First-principles data

DFT-r2SCAN gives cubic cobalt(II) chromite in F-43m, #216 ((111) plane strained biaxially by -0.75%) a cell volume per atom of 10.3 Å3/atom. Experimentally, unstrained CoCr2O4 (Fd-3m) has a volume of 10.34 Å³/atom (diffraction). DFT-PBE gives tetragonal Ca<sub>2</sub>Mn<sub>2</sub>N in P4/mmm, #123 ((001) plane strained biaxially by -0.5%) a magnetization M of 0.00 μ_B/atom. DFT (LDA) gives trigonal ordered Sn<sub>0.25</sub>Ge<sub>0.75</sub> in P-3m1, #164 (+1.6% (0001) biaxial strain, out-of-plane dimension fixed) a lowest optical phonon frequency at Γ (imaginary shown as negative) of 41.06 cm-1. rVV10 gives orthorhombic PbMnCl<sub>6</sub> in Pmma, #51 a magnetization M of 0.48 μ_B/atom. DFT (LDA) predicts that beta′-AgZn in Pm-3m has a compression modulus of 139 GPa. DFT-PBEsol predicts that In2AlAs3 in P3m1 (-3.6% uniaxial strain along [11-20]) has a cell volume per atom of 25.8 Å3/atom. r2SCAN+D3(BJ) predicts that trigonal W<sub>3</sub>NbS<sub>7</sub>Se in P3m1, #156 has a cell volume per atom of 18.6 Å3/atom. DFT-PBE gives MgZn2In2O6 in R3m (+0.8% biaxial strain in the (0001) plane) a calculated min. direct gap of 0.923 eV. DFT-PBEsol predicts that tetragonal Ce<sub>2</sub>BiO<sub>2</sub> in I4/mmm, #139 has an a of 3.974 Å, a c of 12.77 Å, a volumetric mass density of 8.584 g cm⁻³ and a mean nearest-neighbour (NN) spacing of 2.542 Å. Experiment gives it a = 4.037, c = 13.746 Å (ThCr2Si2-type, powder, diffraction). DFT-PBE predicts that trigonal Ba<sub>3</sub>SrNb<sub>2</sub>O<sub>9</sub> in P-3m1, #164 has an electron effective mass of 0.90 m_0. DFT (LDA) gives monoclinic CoAuAg<sub>6</sub>In<sub>4</sub> in Cm, #8 a formation energy of 0.01 eV per atom. PW91 gives monoclinic ZrO2 in P21/c a calculated min. direct gap of 3.704 eV. When ZrO2 (P21/c) is measured, the smallest direct gap is 5.3 eV (monoclinic, electron energy loss spectroscopy).